Simulation summary

Within PBEsol, neutral V(Fe) (4-fold site) in MgFe6P4 (#187) (calculated in a cell of 33 atoms) is found to have a mean radial displacement of the defect's first coordination shell (positive outward) of 0.017 Å and a largest displacement of a host atom of 0.099 Å.
Pt2AgCuAl4 (#25) was studied in r2SCAN, where its a equals 3.853 Å, its unit-cell parameter b equals 3.878 Å and its c-axis lattice parameter equals 7.907 Å.
Measurements on undoped CuGaTe2 (chalcopyrite, I-42d) find a band gap of 1.2 eV (300 K). Mn(Ga) in chalcopyrite copper gallium telluride (1 of 10 replaced) was studied in PBEsol (remark: doubtful: the moment doesn't fit the electron count, so bands are partly filled on this k-mesh), where its computed max. energy gap near E_F equals 0.300 eV and its computed HOMO-LUMO gap equals 0.000 eV.
Within SOGGA, Nb4Mo3Cr (110) (#123) (6.7 Å thick film) is found to have an electron work function of 4.62 eV.
Ru3RhAl4 (I4/mmm) was studied in PBEsol, where its enthalpy of formation equals -0.77 eV per atom.
Si substituting for Al in Pt3Al (I4/mcm) (1 in 8) was studied in HSE06, where its mean density of states in a window of roughly ±0.4 eV centred on E_F equals 0.382 states/eV per atom.
Ag2Zn8Ga (100) (#12) (6.7 Å thick film) was studied in LDA, where its electron work function equals 4.69 eV.
In experiments on Ga2Al3N5 (alloy, P63mc), the band gap is 5.0 eV (film, 10 K, band-edge photoluminescence peak). Neutral O(i) in Ga2Al3N5 (#12) (calculated in a cell of 40 atoms) was studied in HSE06, where its computed max. energy gap near E_F equals 4.087 eV and its computed HOMO-LUMO gap equals 4.087 eV.
Within PBEsol, Cd substituting for In (5-fold site) in CaAu2In2 (P-1) (1 in 12) is found to have a mean density of states in a window of roughly ±0.4 eV centred on E_F of 0.295 states/eV per atom.
Within r2SCAN, neutral V(Zn) in Zr3PdZn2 (#123) (relative to the pure elements, supercell of 24 atoms) is found to have a ΔE_f of 1.66 eV.
A neutral Ni vacancy in YNi2In (P63/mmc) (32-atom cell) was studied in HISS, where its mean density of states in a window of roughly ±0.4 eV centred on E_F equals 0.458 states/eV per atom.
YAgZrS4 (Imma) was studied in HSE06, where its median optical transition energy equals 6.018 eV.
In the lab, BaGe2 (I41/amd) shows a volume of 27.93 Å³/atom (diffraction). barium digermanide (#212) was studied in HSE06, where its volume equals 27.8 A^3/atom.
Within HSE06, FePd6Au5 (010) (#65) (11.9 Å thick film) is found to have a magnetic moment per atom of 0.38 μB/atom.
A sheet of CrMnSe4 (P2/m) (2 layers) was studied in HSE06, where its mean density of states in a window of roughly ±0.2 eV centred on E_F equals 0.220 states/eV per atom, its spin polarisation near the Fermi level equals 45.22 % and its largest local spin magnetic moment μ_spin equals 3.640 Bohr magnetons.
Within HSE06, Mn(Ir) in D019 MoIr3 (1 of 18 replaced) is found to have a mean density of states in a window of roughly ±0.4 eV centred on E_F of 0.428 states/eV per atom.
Within HSE12s, Hf2Nb2Ti3C7 (#166) is found to have a mean density of states in a window of roughly ±0.4 eV centred on E_F of 0.150 states/eV per atom.
Within PBEsol+DMFT, Ta4NiAl (#124) is found to have a highest long-lived on-site d-electron moment in the paramagnetic (PM) phase of 0.053 Bohr magnetons and a largest instantaneous d-shell magnetic moment of 1.087 Bohr magnetons.
Within BLYP, disilicon carbide (110) (#141) (6.9 Å thick film) (remark: doubtful: it includes the strain energy of another functional's geometry) is found to have a surface energy σ of 1.66 J m⁻².
In the lab, MgTiO3 (R-3) shows a band gap of 3.7 eV (298 K). lithium niobate-type magnesium metatitanate was studied in vdW-DF-cx, where its computed max. energy gap near E_F equals 3.546 eV and its computed HOMO-LUMO gap equals 3.546 eV.
V substituting for W (site 2 of 2) in W3Cr2N5 (P-6m2) (1 in 12) was studied in BEEF-vdW, where its mean density of states in a window of roughly ±0.4 eV centred on E_F equals 0.752 states/eV per atom.
Within PBEsol, neutral N(i) in LaFe3Ge2 (#194) (calculated in a cell of 36 atoms) is found to have a mean density of states in a window of roughly ±0.4 eV centred on E_F of 0.786 states/eV per atom, a spin polarisation near the Fermi level of -20.22 % and a largest local spin magnetic moment μ_spin of 2.509 Bohr magnetons.
SnGeO3 (#148) was studied in HISS, where its computed VBM–CBM gap equals 3.02 eV.
Ti3Pd3Ge2Si (#189) was studied in HSE06 (remark: doubtful: it includes the strain energy of another functional's geometry), where its enthalpy of formation equals -0.84 eV per atom.